| formula | space group | system | method | volume [Å³ per atom] | measured |
|---|---|---|---|---|---|
| I2O5 | Pc | - | r²SCAN | 16.3 | - |
| Sr$_{5}$TeS$_{4}$ | I4/mmm | - | r²SCAN | 29.8 | - |
| Na$_{2}$CoO$_{3}$ | Cmcm | - | HSE06 | 15.9 | - |
| neodymium oxyhydride (NdHO) | P-62m | - | r²SCAN | 12.2 | - |
| Ca$_{2}$SbSI$_{5}$ | C2/m | - | r²SCAN+rVV10 | 37.9 | - |
| CaLaI$_{4}$ | Imma | NSP calculation | r²SCAN+rVV10 | 40.5 | - |
| KCr$_{2}$O$_{4}$ | P2$_{1}$/m | - | r²SCAN+U | 13.3 | - |
| PbPt$_{2}$I$_{6}$ | P-1 | - | r²SCAN+rVV10 | 36.2 | - |
| KPrTe$_{4}$ | P4/nbm | - | PBE | 36.6 | volume = 34.89 Å³/atom (diffraction) |
| gadolinium dioxymonocyanamide (Gd$_{2}$O$_{2}$(CN$_{2}$)) | P-3m1 | - | PBE | 14.8 | - |
| hexagonal graphite (carbon) | - | - | r²SCAN+D3 | 8.8 | volume = 8.82 Å³/atom (diffraction) |
| GdFe4Zn2Al6 | Immm | - | r²SCAN | 14.7 | - |